## SnCdCa in P63mc
RPA@r2SCAN results
remark: doubtful: it includes the strain energy of another functional's geometry
E_form: -0.5 eV/atom

## Ag3Ge in Pm-3m
DFT-LDA results
remark: without LO-TO splitting
highest Γ-point phonon frequency: 169 cm-1

## HgS in Pmmn
DFT (PBEsol) results
lowest q = 0 optical phonon frequency ν_opt (minus sign if imaginary): 18.14 cm-1

## Sc2Ag3 in I4/mmm
SevenNet-0 (machine-learned potential) results
lowest q = 0 optical phonon frequency ν_opt (minus sign if imaginary): 66.23 cm-1

## AgCu3Ti2 in P-6m2
r2SCAN meta-GGA results
atomic volume: 14 Å3/atom

## Rb4H4TeSSe2 in Cm
optPBE-vdW results
electron effective mass: 0.36 m_0

## CsPbCO3F in P-6m2
HSE06 hybrid DFT results
calculated VBM–CBM gap: 4.7 eV
lab value: band gap 4.1 eV (experimental value quoted from Tran et al. 2014)

## CdHg4S5 in Imm2
HSE06 hybrid DFT results
calculated Eg^dir: 0.696 eV

## BiSc2LiO6 in R3, at 8 gigapascals
r2SCAN meta-GGA results
lowest q = 0 optical phonon frequency ν_opt (minus sign if imaginary): 172.8 cm-1
⟨ε∞⟩: 4.548
mean long-wavelength refractive index: 2.132
extraordinary minus ordinary refractive index: -0.071

## Ru2Ta2CN3 in Pmm2
DFT (PBEsol) results
E_form: -0.4 eV/atom

## SrPH in R3m
PET-OMat-S (machine-learned potential) results
E_form: -0.8 eV/atom

## Na2RbBN2 in I4/mmm
DFT-LDA results
remark: without LO-TO splitting
highest Γ-point phonon frequency: 1702 cm-1

## Ga3BP4 in Pmm2
QSGW results
calculated Eg^dir: 1.777 eV

## V3WGa2C2 in P3m1
PET-OMat-S (machine-learned potential) results
GH: 116.1 GPa
E_VRH: 285.3 GPa
elastic tensor component C11: 311.4 GPa
elastic tensor component C12: 88.42 GPa
elastic tensor component C13: 120.9 GPa
elastic tensor component C33: 295.1 GPa

## In2Ga3P4Sb in Cm
r2SCAN+rVV10 results
hole effective mass mh* harmonically averaged over directions: 0.171 m_0

## Y3SiC in Pm-3m, using the Sc3SiC cell parameters
MACE-MPA-0 (machine-learned potential) results
remark: without LO-TO splitting
highest Γ-point phonon frequency: 543 cm-1

## MgCN2 in P63/mmc, [1-100], [0001] shear strain component = +6.75%
DFT-LDA results
⟨ε∞⟩: 3.389
mean long-wavelength refractive index: 1.841

## Al4InN5 in R3m
PET-OMat-S (machine-learned potential) results
GH: 105.8 GPa
E_VRH: 263.5 GPa
elastic tensor component C11: 330.7 GPa
elastic tensor component C12: 99.39 GPa
elastic tensor component C13: 73.56 GPa
elastic tensor component C33: 399.6 GPa

## orthorhombic BaSi2 in Pnma, -1.6% biaxial strain in the (010) plane
DFT (PBEsol) results
remark: doubtful
static dielectric constant ε0: 21

## Tl4HgCd3Cl4 in I-42m
r2SCAN meta-GGA results
atomic volume: 30 Å3/atom

## GaSiP in R3m
r2SCAN meta-GGA results
E_form: -0.3 eV/atom

## In2Ga3S2 in R-3m
r2SCAN+D3(BJ) results
atomic volume: 20 Å3/atom

## Sb2Te3 in I41md
DFT (PBEsol) results
crystallographic density Dx: 6.207 g/cm³
mean NN distance: 2.907 Å
lattice parameter a: 7.227 Å
c-axis length: 12.84 Å
average Sb-site bond length (4 nearest neighbors): 2.972 Å
lab value: Sb2Te3 (rhombohedral, R-3m): density 6.5 g/cm³

## Zn2SnPbSb4 in I-4
HISS results
atomic volume: 32 Å3/atom